## Ca₂Zn₂Sb₂O (space group P6₃/mmc, No. 194)
DFT (PBEsol) results
lowest Γ-point phonon frequency excluding acoustic modes (imaginary reported as negative): 41.97 cm-1

## Ce₂CuO₄ (space group Cmce, No. 64)
DFT (PBEsol) results
heat of formation: -2.55 eV per atom

## Zr₃Ti₂NbN₆ (space group C2/m, No. 12)
DFT (PBEsol) results
heat of formation: -1.75 eV per atom

## CsLiCdO₂ (space group C2/m, No. 12)
DFT (PBEsol) results
lowest Γ-point phonon frequency excluding acoustic modes (imaginary reported as negative): 42.20 cm-1
average ε∞: 4.193
polarization-averaged long-wavelength refractive index: 2.048

## Ga₂Te₃ (space group I4₁md, No. 109), ε_biax = -1.5% in the (001) plane
rev-vdW-DF2 results
volume per atom: 35.0 Å3/atom

## MgHgS₂ (space group I4₁/amd, No. 141)
WC results
DOS near EF (about ±0.2 eV): 0.152 states/eV per atom

## BaZnGaSn₂ (space group I4̄m2, No. 119)
PET-MAD-S 1.6 (machine-learned potential) results
bulk modulus K: 42 GPa

## CdZnSi₂As₄ (space group I4̄, No. 82)
DFT (PBEsol) results
remark: without LO-TO splitting
maximum zone-center phonon frequency (no LO-TO splitting): 389 cm-1

## TiIr₂Ga (space group Fm3̄m, No. 225)
PET-OMat-S (machine-learned potential) results
volume per atom: 14.7 Å3/atom

## rutile PbO₂
DFT (PBEsol) results
remark: without LO-TO splitting
maximum zone-center phonon frequency (no LO-TO splitting): 614 cm-1
lab value: highest zone-centre phonon = 653 cm⁻¹ (Raman)

## NbSnSe₂ (space group P6̄m2, No. 187)
MACE-MPA-0 (machine-learned potential) results
highest Γ-point phonon frequency of the simulation cell: 299.8 cm-1

## Pd7Al (space group Fm-3m)
GFN1-xTB (tight binding) results
bulk modulus K: 141 GPa

## CaY₂Zn₂Au (space group I4mm, No. 107)
MACE-MPA-0 (machine-learned potential) results
bulk modulus K: 49 GPa

## TiRhPtAu (space group Pmmm, No. 47)
r2SCAN+SOC results
⟨vF⟩: 2.673 10⁵ m/s

## Mg₂CdZn₃O₆ (space group P3m1, No. 156), ε_biax = -1.6% in the (101̄0) plane
r2SCAN meta-GGA results
theoretical band gap: 1.99 eV

## Ni3In2Sb (space group P6/mmm)
r2SCAN meta-GGA results
DOS near EF (about ±0.2 eV): 0.655 states/eV per atom
polarization-averaged intraband plasma energy: 5.230 eV
Drude ħω_p (ab-plane component): 4.322 eV
Drude ħω_p (c-axis component): 6.686 eV
direction-averaged ρλ: 10.40 10⁻¹⁶ Ω m²
basal-plane resistivity scaling figure of merit (ρ0λ): 12.60 10⁻¹⁶ Ω m²

## AlS (space group P6₃/mmc, No. 194), external pressure of 6 GPa
optPBE-vdW results
remark: without LO-TO splitting
maximum zone-center phonon frequency (no LO-TO splitting): 522 cm-1

## CoIr5 (space group P4/mmm)
MACE-MPA-0 (machine-learned potential) results
lowest Γ-point phonon frequency excluding acoustic modes (imaginary reported as negative): 79.22 cm-1

## CsYSe2 (space group P-3m1)
DFT (PBEsol) results
low-frequency dielectric constant: 13.3

## MoIr₃Al₂ (space group P4/mmm, No. 123)
DFT (PBEsol) results
volume per atom: 13.7 Å3/atom

## Ba2InPO6 (space group Fm-3m), +0.75% biaxial strain in the (001) plane
PET-OMat-S (machine-learned potential) results
volume per atom: 13.0 Å3/atom

## Rb₂PtSe₂ (space group Immm, No. 71), ε_biax = +3.6% in the (100) plane
PET-OMat-S (machine-learned potential) results
volume per atom: 32.6 Å3/atom

## In2AlAsSb2 (space group P3m1)
PET-OMat-S (machine-learned potential) results
remark: without LO-TO splitting
maximum zone-center phonon frequency (no LO-TO splitting): 329 cm-1

## Th2NAsO (space group P3m1)
r2SCAN+D3(BJ)-ATM results
volume per atom: 19.8 Å3/atom

## TaNbMo₆ (space group P4/mmm, No. 123)
r2SCAN meta-GGA results
density: 10.93 g/cc
⟨dNN⟩: 2.756 angstrom
length of lattice vector a: 4.500 angstrom
lattice parameter c: 6.370 angstrom
average distance from the Mo site to its 8 nearest neighbors: 2.757 angstrom

## RuGa₂ (space group Fddd, No. 70), ε_biax = +2% in the (100) plane
r2SCAN meta-GGA results
lowest Γ-point phonon frequency excluding acoustic modes (imaginary reported as negative): 84.23 cm-1

## BaZrAsPO₈ (space group Cm, No. 8), (001) in-plane biaxial strain of -2.4%, no out-of-plane cell relaxation
DSH results
theoretical band gap: 8.28 eV

## Ta₂NbSn₂ (space group P4/mbm, No. 127)
HISS results
theoretical band gap: 0.00 eV

## MgZr₂In (space group Fmmm, No. 69)
DFT-LDA results
remark: doubtful: it includes the strain energy of another functional's geometry
enthalpy of mixing ΔH_mix from the I4/mmm end members MgZr₃ and MgIn₃: -211.6 meV per atom

## Zr₃CN (space group R3̄, No. 148)
DFT (PBEsol) results
elastic stiffness c33: 348.6 GPa
elastic stiffness c44: 105.7 GPa
polycrystalline Poisson's ratio ν (Hill average): 0.286
longitudinal acoustic velocity (polycrystalline average): 6.943 km s⁻¹
polycrystalline transverse sound velocity: 3.798 km s⁻¹
θD^el: 516.2 K

## K₂SnHfSe₄ (space group P2/m, No. 10)
r2SCAN meta-GGA results
minimum first-shell distance around Hf: 2.667 angstrom
longest Hf bond length in the first coordination shell: 2.752 angstrom

## Ta₂NbRuN₄ (space group Pmm2, No. 25)
HSE06 hybrid DFT results
theoretical band gap: 0.00 eV